Task: estimate the DFT (r2SCAN) result for a NiV/a-Al2O3 gate stack (remark: a learned potential made the glass).
Answer: Φm,vac (separated metal slab) 4.17 eV and unrelaxed work of separation 2.14 J/m²

Q: What does r²SCAN+rVV10 with HSE06 band edges give for the triiron silicide (110)/hexagonal silicon nitride (10-10) interface (remark: this method failed a lab check: a barrier's change between two metals on one substrate)?
A: The n-type Schottky barrier height is 3.81 eV and the p-type Schottky barrier height is 1.98 eV.

Task: estimate the hybrid DFT (HSE06) result for Pb2TeSe [R-3m].
Answer: computed band-gap energy 0.94 eV
Experimentally, PbSe0.5Te0.5 (alloy, Fm-3m) has a band gap of 0.3 eV (300 K, optical gap).

Q: What does DFT (r2SCAN) give for HfMn6Sn6 [No. 191]?
A: The cell volume per atom is 18.6 Å3/atom.

Q: What does r²SCAN+rVV10 with HSE06 band edges give for F-43m ZnSe(110) on Pmc21 InGaN2(100) [wurtzite (11-20)], fit 2?
A: The ΔEv (ZnSe relative to InGaN2) is 0.319 eV and the ΔEc (ZnSe relative to InGaN2) is 1.07 eV.

Q: What does r²SCAN+rVV10 with HSE06 band edges give for Gd3NbO7(010)/cadmium diphosphide (100) (remark: 4f levels left out)?
A: The ΔEv (Gd3NbO7 relative to CdP2) is -1.78 eV and the ΔEc (Gd3NbO7 relative to CdP2) is 0.359 eV.

Q: What does r²SCAN with HSE06 band edges give for palladium monogermanide on an AlGaAs2(110) substrate (remark: this method failed a lab check: a barrier's change between two contacts on one III–V crystal; this method failed a lab check: a barrier's change between two nitrides or other such compounds on Si or Ge)?
A: The n-type Schottky barrier height is 0.933 eV and the p-type Schottky barrier height is 0.806 eV.

Q: What does r²SCAN+rVV10 with HSE06 band edges give for zinc telluride (110)/hexagonal molybdenum ditelluride (0001), coincidence cell 2?
A: The ΔEv (ZnTe relative to MoTe2) is -0.255 eV and the ΔEc (ZnTe relative to MoTe2) is 0.570 eV.

Q: What does DFT (r2SCAN) give for the (112) surface of YCu2Si2 [No. 139]?
A: The electron work function is 4.37 eV.

Task: estimate the r²SCAN+rVV10 result for the CuZn(110)/monolayer zirconium diselenide contact.
Answer: unrelaxed work of separation W_sep 0.807 J/m², interfacial separation d_int 2.46 Å, WF of the contact 4.85 eV and vacuum level shift on adding the 2D layer 0.134 eV

Task: estimate the the RPA on formation and cohesion (on r²SCAN's orbitals) result for MoCoB [No. 62].
Answer: RPA cohesive energy 5.79 eV atom⁻¹

Q: What does r²SCAN+rVV10 give for P63/mmc Ru(0001) on Pnma Sr2Si(010) (remark: this method failed a lab check: work of separation)?
A: The work of separation per unit area is 2.61 J/m².

Q: What does r²SCAN+rVV10 give for P63/mmc AuSn(10-10) on Pnma YCuS2(100) (remark: this method failed a lab check: work of separation)?
A: The work of separation per unit area is 0.564 J/m².

Q: What does r²SCAN+rVV10 give for magnesium(10-10)/Zn3Mo2O9(001) (remark: this method failed a lab check: work of separation)?
A: The work of separation per unit area is 2.22 J/m².

Q: What does r²SCAN+rVV10 give for F-43m ZnSe(110) on Fm-3m Li2S(110)?
A: The work of separation per unit area is 1.10 J/m², the shortest interatomic distance across the interface is 2.39 Å and the interface dipole (ID) is 1.27 eV.

Task: estimate the r²SCAN with HSE06 band edges result for europium disilicide on a gallium arsenide (001) substrate (remark: this method failed a lab check: a barrier's change between two contacts on one III–V crystal; this method failed a lab check: a barrier's change between two nitrides or other such compounds on Si or Ge).
Answer: n-type Schottky barrier height 0.616 eV and p-type Schottky barrier height 0.610 eV

Task: estimate the r²SCAN+rVV10 result for MgAg(110)/body-centered cubic tungsten(110).
Answer: work of separation per unit area 2.93 J/m², shortest interatomic distance across the interface 2.80 Å and contact potential difference Φ(MgAg) − Φ(W) -0.878 eV

Task: estimate the r²SCAN+rVV10 result for PtSn2(111)/ThCu2P2(0001).
Answer: shortest interatomic distance across the interface 2.48 Å and interface dipole (ID) -0.220 eV

Q: What does r²SCAN+rVV10 give for YPd3(100)/hafnium silicate (110)?
A: The shortest interatomic distance across the interface is 2.19 Å and the interface dipole (ID) is -0.526 eV.

Task: estimate the r²SCAN+rVV10 with HSE06 band edges result for potassium nitrate (11-20)/lead telluride (111), coincidence cell 2.
Answer: ΔEv (KNO3 relative to PbTe) -3.81 eV and ΔEc (KNO3 relative to PbTe) 0.857 eV

Q: What does r²SCAN+rVV10 with HSE06 band edges give for the LaMg3(100)/Y2MoO6(100) interface (remark: this method failed a lab check: a barrier's change between two metals on one substrate)?
A: The n-type Schottky barrier height is 0.343 eV and the p-type Schottky barrier height is 2.99 eV.

Task: estimate the r²SCAN+rVV10 with HSE06 band edges result for hexagonal cadmium sulfide (10-10)/indium monoselenide (0001) (P-6m2).
Answer: ΔEv (CdS relative to InSe) -0.439 eV and ΔEc (CdS relative to InSe) 0.651 eV

Q: What does r²SCAN+rVV10 give for copper dialuminide (110)/cubic hafnium oxide (111) (remark: this method failed a lab check: work of separation)?
A: The work of separation per unit area is 0.882 J/m².

Task: estimate the r²SCAN+rVV10 with HSE06 band edges result for osmium monosilicide (110)/strontium titanate (110).
Answer: ΔEv (OsSi relative to SrTiO3) 3.18 eV and ΔEc (OsSi relative to SrTiO3) 0.635 eV